{"compound": "CaLaMgSbO6", "space_group": "#4", "method": "DFT-r2SCAN", "average volume per atom [Å^3/atom]": 12.3}
{"compound": "Ag2HgSnTe2Se2", "space_group": "#5", "method": "r2SCAN+rVV10", "average volume per atom [Å^3/atom]": 30.2}
{"compound": "La2InTe", "space_group": "#225", "method": "DFT-r2SCAN", "average volume per atom [Å^3/atom]": 31.4}
{"compound": "Sc3Co4P4", "space_group": "#71", "method": "DFT-r2SCAN", "average volume per atom [Å^3/atom]": 13.1}
{"compound": "Ag2ZnSiS4", "space_group": "Pc", "method": "DFT-r2SCAN", "average volume per atom [Å^3/atom]": 20.9}
{"compound": "Na5Ca2", "space_group": "#166", "method": "DFT-PBEsol", "average volume per atom [Å^3/atom]": 38.2}
{"compound": "Mg2Ga2Te2S3", "space_group": "#164", "method": "r2SCAN+rVV10", "average volume per atom [Å^3/atom]": 23.9}
{"compound": "CeScSb", "space_group": "#139", "method": "DFT-r2SCAN", "average volume per atom [Å^3/atom]": 28.3}
{"compound": "InBrF2", "space_group": "C2/m", "method": "HSE06+D3", "average volume per atom [Å^3/atom]": 20.7}
{"compound": "Sc2S3", "space_group": "#70", "method": "DFT-r2SCAN", "average volume per atom [Å^3/atom]": 21.4}
{"compound": "Tb2Ti2O5S2", "space_group": "#139", "experiment": "volume = 14.89 Å³/atom (diffraction)", "method": "r2SCAN+rVV10", "average volume per atom [Å^3/atom]": 14.8}
{"compound": "Y2InSe", "space_group": "#63", "method": "DFT-r2SCAN", "average volume per atom [Å^3/atom]": 26.1}
{"compound": "CsCl-type IrAl", "method": "DFT-r2SCAN", "average volume per atom [Å^3/atom]": 13.4}
{"compound": "Pt7Cu5", "space_group": "#25", "method": "DFT-r2SCAN", "average volume per atom [Å^3/atom]": 13.8}
{"compound": "Er5BS4", "space_group": "#87", "method": "DFT-r2SCAN", "average volume per atom [Å^3/atom]": 20.1}
{"compound": "TlInS2-III", "space_group": "#194", "experiment": "volume = 23.43 Å³/atom (diffraction)", "method": "DFT-r2SCAN", "average volume per atom [Å^3/atom]": 24.2}